DFT results

* NbS2, sheet: PET-OMat-S (machine-learned potential) softest optical mode frequency at q = 0 (negative if unstable) 207.3 1/cm
* TaMoN (P4/nmm), -2.25% biaxial strain in the (110) plane: PBEsol average volume per atom 11.8 A^3/atom [measured: unstrained TaMoN (P4/nmm): volume 12.34 Å³/atom (diffraction)]
* SnSiSe4 (Fmm2): MACE-MPA-0 (machine-learned potential) G_VRH 8.88 GPa, Hill-averaged Young's modulus 22.19 GPa, Poisson's ratio (Voigt–Reuss–Hill average) 0.249, polycrystalline P-wave velocity 2.651 km/s, S-wave velocity of the polycrystalline material 1.533 km/s, Debye characteristic temperature from elastic data 156.6 K
* CsPbBrCl2 perovskite (P4/mmm), +0.75% uniaxial strain along [001]: r2SCAN electron effective mass 0.23 m_e
* GeSb2SeTe3, sheet, -1% uniaxial strain along a shortest lattice vector: PBE (remark: doubtful) electron affinity χ 4.62 eV
* GeSn2N4 (P2_1/m), +1.5% uniaxial strain along [001]: r2SCAN average volume per atom 15.3 A^3/atom
* ordered W0.5Mo0.5S2, sheet, +2% uniaxial strain along a shortest lattice vector, other dimensions held: revPBE IP 5.74 eV
* MgZn4CdO6 (C2): MACE-MPA-0 (machine-learned potential) average volume per atom 13.0 A^3/atom
* ordered In0.625Ga0.375 (C2/m): LDA average volume per atom 22.3 A^3/atom
* phase III KNO3, +3% uniaxial strain along [1-100]: GLLB-SC theoretical Eg^dir 5.519 eV
* Sn3Ge5Se7Te (Pm), +1.8% shear strain between [100] and [010]: LDA (remark: doubtful: the k-points may have missed a band edge, or a crossing of bands) electron effective mass 0.19 m_e
* Al2NP (R-3m), +1.5% uniaxial strain along [1-100]: LDA (VWN) DOS within ~0.2 eV of EF 0.204 states/eV per atom, average vF 8.190 10⁵ m/s
* HfMoS3 (P21/m): PBEsol density 7.089 g cm⁻³, mean NN distance 2.449 angstrom, unit-cell parameter a 6.168 angstrom, b-axis length 3.296 angstrom, cell length c 8.866 angstrom, lattice angle β of the conventional cell 105.6 deg
* IrPtNi2Si4 (Pm): BLYP DOS within ~0.2 eV of EF 0.314 states/eV per atom
* CdZnW2O8 (P2): PBE formation energy per atom -1.90 eV atom⁻¹
* Sr2HfSnO6 (I4/m), at 6 GPa: r2SCAN unit-cell parameter a 5.645 angstrom, cell length c 8.163 angstrom, density 7.257 g cm⁻³, mean NN distance 2.146 angstrom, Hf-site bond length averaged over the 6 nearest neighbours 2.042 angstrom